DFT results

TiNi4Ga [#65] by r²SCAN => atomic volume 12 Å³ per atom
GaAl3BAs5 [R3m], +0.75% biaxial strain in the (0001) plane by PBEsol => atomic volume 21 Å³ per atom
In7Sn2 [#162] by PBEsol => atomic volume 26 Å³ per atom
AuAlSe2 [R-3m] by PET-OMat-S+D3(BJ) (machine-learned potential) => atomic volume 23 Å³ per atom
D022 VNi3 [I4/mmm] by rev-vdW-DF2 => atomic volume 11 Å³ per atom [experiment: volume = 11.14 Å³/atom (diffraction)]
Na3PoF [#221] by r²SCAN => atomic volume 21 Å³ per atom
Rb2CaCl2I2 [#139], external pressure of 6 GPa by LDA => atomic volume 29 Å³ per atom
Ga3N2As [#156] by AM05 => atomic volume 15 Å³ per atom
NaMgLa2 [#25] by MS0 => atomic volume 32 Å³ per atom
In2Se [#164] by SevenNet-0 (machine-learned potential) => atomic volume 28 Å³ per atom
HfGeO4 [#119] by vdW-DF => atomic volume 13 Å³ per atom [experiment: HfGeO4 (I41/a): volume = 10.34 Å³/atom (diffraction)]
ordered Ba0.5Sr0.5CuGa [#164] by LDA => atomic volume 23 Å³ per atom